crystal, space group, system, functional, remark, theoretical smallest direct gap [eV], measured
orthorhombic CdCaBaAs₂, Cmc2₁, "(100) surface plane, 6.6 Å thin film", HSE06, -, 0.974, -
Cu2GeO3, Cc, "(010) surface, 10.6 Å film", r2SCAN+D3(BJ), -, 0.640, -
2H-tungsten disulfide, -, "ultrathin sheet, 2-layer slab", HSE06@PBE, -, 2.313, "bulk WS2 (P63/mmc): smallest direct gap = 2.0 eV (300 K, A exciton transition energy, exciton binding not added)"
monoclinic PbK₂SSe, P2₁/m, -, HISS, -, 2.130, -
tetragonal Bi₂SnMg, I4̄2d, "(110) surface plane, 7.1 Å thin film", PBEsol, doubtful: the gap is so narrow that the bands may be crossed or inverted, 0.367, -
triclinic TiS₂I₂, P1̄, "ultrathin sheet, 2-layer slab", HSE06+D3, -, 1.838, -
rhombohedral Sr₂SeBr₂, R3̄m, -, HSE12, -, 4.997, -
orthorhombic Zn₂MgO₃, Pmn2₁, "(100) surface plane, 9.7 Å thin film", vdW-DF3-opt1, -, 1.635, "Zn2MgO3 (alloy, P63mc): band gap = 3.99 eV (film, optical transmission)"
Y2SSeH2, P-3m1, "(11-20) surface, 5.6 Å film", r2SCAN, -, 2.141, -
monoclinic Ga₅In₃Se₄S₄, Pm, "ultrathin sheet, number of layers: 1", PBEsol+D3, -, 1.894, -
rhombohedral CdPb₃Te₄, R3̄m, -, HSE06, -, 1.195, -
monoclinic SiGe, Cm, -, GLLB-SC, -, 1.367, -
indium phosphide (InP), -, "(110) thin film, around 10 angstroms thick, outermost phosphorus swapped out for antimony", HISS+SOC, -, 1.331, -
monoclinic In₃AsS₃, Cm, -, HSE06, -, 1.248, -
Cd2HgTe3, Cc, "(010) surface, 13.8 Å film", HSE06, -, 1.567, -
orthorhombic SnPb₂S₃, Immm, "(100) surface plane, 4.1 Å thin film", HSE06, -, 2.382, -
GaAlBi2, R3m, "(11-20) surface, 11.2 Å film", HSE06, -, 0.556, -
tetragonal titanium orthosilicate (TiSiO₄), P4̄2₁m, "(100) surface plane, 10.9 Å thin film", TM, -, 2.029, -
tetragonal HgNaPS₄, I4̄, "(100) surface plane, 15.9 Å thin film", HSE06, "doubtful: the cells may differ in a second way, such as a distortion that only some of them made, so their differences needn't come from the stated change", 3.434, -
monoclinic bismuth diselenide (BiSe₂), C2/m, "ultrathin sheet, 2-layer slab", r2SCAN+D3(BJ), -, 1.515, -
orthorhombic AgPS, Pnma, -, HSE06, -, 0.982, -
tetragonal PbCaBa, P4/nmm, "(101) surface plane, 17.8 Å thin film", HISS, doubtful: the gap is so narrow that the bands may be crossed or inverted, 0.237, -
monoclinic MoRb₂O₂S₂, C2/c, "(001) surface plane, 12.7 Å thin film", sX-LDA, -, 2.963, -
orthorhombic H₂HgNCl, Pmma, "ultrathin sheet, 2-layer slab", HSE06+D3, -, 2.684, -